Computed values

When tetragonal Ca$_4$ZnO$_5$ (I4/m, No. 87) is calculated with DFT-PBE, the formation energy from the elements is -2.60 eV atom⁻¹.

We ran DFT-PBE on HgIn (R-3m) (-2.25% biaxial strain in the (0001) plane) and found that its density of states within about 0.2 eV of the Fermi energy is 0.447 states/eV per atom, its average band velocity magnitude at E$_F$ is 12.12 10⁵ m/s and its mean in-plane stress σ$_∥$ (positive = tensile) is -0.437 GPa.

We ran r²SCAN+D3(BJ) on tetragonal Na$_5$PF$_2$ (P4/mmm, No. 123) (under an applied pressure of 9 GPa) and found that its volumetric strain is -22.93 %.

We ran PET-OMat-S (machine-learned potential) on cubic Rb$_2$KFeF$_6$ (Fm-3m, No. 225) and found that its mean atomic volume is 18.4 A^3/atom. Experiment gives it a volume of 17.44 Å³/atom (293 K, diffraction).

When tetragonal HfTaC$_2$ (P4/mmm, No. 123) is calculated with DFT-PBEsol, the formation energy from the elements is -0.85 eV atom⁻¹.

We ran DFT-PBE on cubic Laves phase HfW$_2$ ([111] axis strained uniaxially by +3%) and found that its mean atomic volume is 18.7 A^3/atom. Experimentally, unstrained HfW2 (Fd-3m) has a volume of 18.08 Å³/atom (diffraction).

We ran Tersoff (force field) on 4H-silicon carbide (initial symmetry P63mc, configuration 2) and found that its energy per atom referenced to the Imm2 structure is -387.6 meV/atom.

When nantokite (copper(I) chloride) is calculated with DFT-PBEsol (remark: doubtful), the ε$_s$ is 8.1. In the lab, it shows a static permittivity of 10.